Calculated properties

We ran HSE06 on PdO₂ (palladium dioxide) [Pnnm] and found that its computed direct band gap is 2.41 eV.
When LiBeVO₄ [I4̄] is calculated with r2SCANh, the computed direct band gap is 5.09 eV, the volumetric mass density is 2.85 g/cm³ and the decomposition energy (negative if stable) is 15 meV atom⁻¹.
We ran HSE06 on RbBS₂ [R3̄c] and found that its computed direct band gap is 3.86 eV and its computed fundamental gap including spin–orbit effects is 3.85 eV.
When SrY2Al2Ge2Te3 [Cm] is calculated with r2SCAN+rVV10, the computed direct band gap is 0.36 eV and the computed fundamental gap including spin–orbit effects is 0.00 eV.
When SrMg2Te3 [Pnma] is calculated with HSE06, the computed direct band gap is 2.39 eV and the computed fundamental gap including spin–orbit effects is 2.09 eV.
When CuS₂O₇ [C2/c] is calculated with r2SCAN+U+rVV10, the computed direct band gap is 2.45 eV.
When ScO(OH) (scandium oxyhydroxide) [I4/m] is calculated with HSE06, the computed direct band gap is 4.77 eV.
When ordered Ga₀.₂Al₀.₈As₀.₆P₀.₄ [P2₁] is calculated with HSE06, the computed direct band gap is 2.52 eV, the volumetric mass density is 3.52 g/cm³ and the decomposition energy (negative if stable) is 16 meV atom⁻¹.
When HoInTe2 [R-3m] is calculated with HSE06 (remark: 4f levels left out), the computed direct band gap is 1.31 eV.
When Fr2Mo2O7 [P-1] is calculated with HSE06, the computed direct band gap is 5.63 eV.
When Na₂MoO₄ (sodium molybdate) [R3̄] is calculated with HSE06, the computed direct band gap is 6.20 eV and the computed fundamental gap including spin–orbit effects is 6.18 eV. In experiments on Na2MoO4 (Fd-3m), the optical gap is 4.57 eV (absorption edge from [F(R)hv]^2 plot, UV-Vis diffuse reflectance).
We ran HSE06+D3 on Al₂CTe [I4̄2d] and found that its computed direct band gap is 1.32 eV, its computed fundamental gap including spin–orbit effects is 1.19 eV, its volumetric mass density is 4.49 g/cm³ and its decomposition energy (negative if stable) is 77 meV atom⁻¹.
We ran HSE06 on Ba2GeS4 [Pnma] and found that its computed direct band gap is 3.39 eV.
When KCa₃Pb₃Cl₁₃ [R3] is calculated with r2SCAN, the computed direct band gap is 4.60 eV.
We ran HSE06 on Cs₄MgO₃ [P1̄] and found that its computed direct band gap is 2.63 eV and its computed fundamental gap including spin–orbit effects is 2.63 eV.
We ran HSE06 on Cs2LiGaAs2 [Ibam] and found that its computed direct band gap is 1.80 eV and its computed fundamental gap including spin–orbit effects is 1.66 eV.
When Sn(IO₃)₄ (tin(IV) iodate) [P1̄] is calculated with HSE06, the computed direct band gap is 4.39 eV. As measured, it has a band gap of 3.96 eV.
When Sr2Si5N8 [Pnma] is calculated with HSE06, the computed direct band gap is 4.60 eV. When Sr2Si5N8 (orthorhombic, Pmn21) is measured, the band gap is 4.68 eV (powder, diffuse reflection spectroscopy).
We ran HSE06 on BaBiO₃ (barium bismuthate) [Pnnm] and found that its computed direct band gap is 1.70 eV.
We ran r2SCAN on BeInAl₂AsSe₄ [P1] and found that its computed direct band gap is 2.53 eV and its computed fundamental gap including spin–orbit effects is 2.44 eV.
When PtAs2 [Pbca] is calculated with HSE06, the computed direct band gap is 0.93 eV and the computed fundamental gap including spin–orbit effects is 0.46 eV. Measurements on PtAs2 (Pa-3) find a band gap of 0.5 eV (ceramic, thermal gap, approximate, resistivity vs temperature).
When inverse perovskite Ba₃SiO is calculated with HSE06, the computed direct band gap is 0.60 eV and the computed fundamental gap including spin–orbit effects is 0.60 eV. In the lab, it shows a band gap of 0.62 eV (orthorhombic inverse perovskite, ceramic, 300 K, diffuse reflectance).
We ran HSE06 on La₃CNCl₂ [R3m] and found that its computed direct band gap is 0.84 eV.
We ran HSE06 on Mg₃Hf₅O₁₃ [P1] and found that its computed direct band gap is 6.28 eV.